Computed values

evGW0 run on ordered Mg0.5Zn0.5Te (P-4m2) finished: computed electronic band gap = 3.2 eV
DFT-HSE06 run on BiOS (Cmce) finished: computed electronic band gap = 1.0 eV
DFT-HSE06 run on SrGe2O5 (Pbam) finished: computed electronic band gap = 4.2 eV
G0W0 with spin-orbit coupling run on HgAu2SiSe3S (Cm) finished: computed electronic band gap = 1.3 eV
r²SCAN+rVV10 run on Ac2PbGe2 (Cmmm), NM calculation finished: computed electronic band gap = 0.0 eV
DFT-HSE06 run on In2TeO6 (P321) finished: computed electronic band gap = 3.1 eV
DFT-HSE06 run on Ge(SeO3)2 (P2_1/c) finished: computed electronic band gap = 5.8 eV; vs measured: band gap 5.27 eV (powder, optical diffuse reflectance)
DFT-HSE06 run on Bi3Al5O12 (Ia-3d) finished: computed electronic band gap = 4.4 eV
DFT-HSE06 run on wurtzite-derived Zn3MoN4 finished: computed electronic band gap = 3.3 eV
QSGW run on GaS (R-3m) finished: computed electronic band gap = 3.1 eV; vs measured: GaS (3-layer polytype, R-3m): band gap 2.55 eV (film, room-temperature photoluminescence)
HSE06 with spin-orbit coupling run on KLiSe (P4/nmm) finished: computed electronic band gap = 3.4 eV
DFT-HSE06 run on La3GaO6 (Cmc2_1) finished: computed electronic band gap = 5.5 eV
DFT-r2SCAN run on La2Au (Pnma) finished: computed electronic band gap = 0.0 eV
DFT-HSE06 run on BiCu3Mg2O6 (R-3c) finished: computed electronic band gap = 1.1 eV
DFT-HSE06 run on InSe3 (P2/c) finished: computed electronic band gap = 2.0 eV
DD-RSH-CAM with spin-orbit coupling run on double perovskite Ca3WO6 finished: computed electronic band gap = 6.0 eV; vs measured: band gap 3.6 eV (powder, diffuse reflectance)